With GGA-PBE, we obtain for InS2ScTe (Imm2, orthorhombic) an a of 7.670 angstrom, a unit-cell parameter b of 7.885 angstrom, a cell length c of 11.15 angstrom, a ρ_calc of 3.462 g cm⁻³ and an average nearest-neighbour interatomic distance of 2.541 angstrom.
With GGA-PBE, we obtain for Hg6PbTe7 (R3m, rhombohedral) an atomic volume of 38.4 A^3/atom.
Calculations on PbSe2Zn (P3m1, trigonal) with GLLB-SC yield an average electron effective mass of 0.43 m_0.
With GGA-PBEsol, we obtain for Ag3Al5 (Amm2, orthorhombic) (+0.75% uniaxial strain parallel to [001]) an a of 2.888 angstrom, a unit-cell parameter b of 7.961 angstrom, a cell length c of 11.33 angstrom, a ρ_calc of 5.847 g cm⁻³, an average nearest-neighbour interatomic distance of 2.786 angstrom and a shortest center-to-vertex distance in the Al coordination polyhedron of 2.771 angstrom.
With GGA-PBE, we obtain for ordered Al0.125Ga0.875P0.125As0.875 (Cm, monoclinic) a ρ_calc of 4.762 g cm⁻³, an average nearest-neighbour interatomic distance of 2.460 angstrom, an a of 27.45 angstrom, a unit-cell parameter b of 4.030 angstrom, a cell length c of 6.976 angstrom and a conventional-cell β of 104.7 degrees.
Experiment gives unstrained Cr2N (P-31m) a volume of 9.97 Å³/atom (diffraction). Calculations on beta-Cr2N (P-31m) (-0.75% biaxial strain in the (0001) plane) with PET-OMAD-S (machine-learned potential) yield an atomic volume of 9.2 A^3/atom.
With GGA-PBEsol, we obtain for LaO6Pb2Rb (P4/mmm, tetragonal) a formation enthalpy of -1.61 eV/atom.
With PBE+D3(BJ), we obtain for BP2Sc (P-3m1, trigonal) a ρ_calc of 3.531 g cm⁻³, an average nearest-neighbour interatomic distance of 2.160 angstrom, an a of 3.218 angstrom, a cell length c of 12.34 angstrom and a mean radius of the first coordination shell around the scandium site of 2.568 angstrom.
Calculations on B5InN6 (Cm, monoclinic) with mBJ (remark: doubtful) yield a m_h* (harmonic average over directions) of 1.135 m_0.
With rev-vdW-DF2, we obtain for NbWMo2Se8 (Pmm2) a formation enthalpy of -0.66 eV/atom.
With PBE+D3(BJ), we obtain for BiSbTe3 (R3m, rhombohedral) ([11-20], [1-100] shear strain component = +6.75%) an average nearest-neighbour interatomic distance of 3.029 angstrom, a shortest center-to-vertex distance in the Sb coordination polyhedron of 2.972 angstrom and a longest Sb bond length in the first coordination shell of 3.184 angstrom.
Calculations on SnGeSi8 (R3m) (+0.75% biaxial strain in the (0001) plane) with GGA-PBEsol yield an atomic volume of 21.9 A^3/atom.
Calculations on NaLiAsPN4 (I-4) (-1.5% uniaxial strain along [001]) with DFT-LDA yield a calculated smallest valence-to-conduction band gap at the same k-point of 4.172 eV.
With r²SCAN, we obtain for HgInPt (P3m1, trigonal) (-1.2% biaxial strain parallel to (0001)) an atomic volume of 22.0 A^3/atom.
With HSE06@PBE, we obtain for GeO8Si2Zr (C2, monoclinic) (-3% biaxial strain parallel to (100)) a calculated energy gap of 6.30 eV.
With GGA-PBE, we obtain for ordered Hf0.5Zr0.5O2 (P-4m2, tetragonal) (+0.5% biaxial strain parallel to (110)) an atomic volume of 11.5 A^3/atom.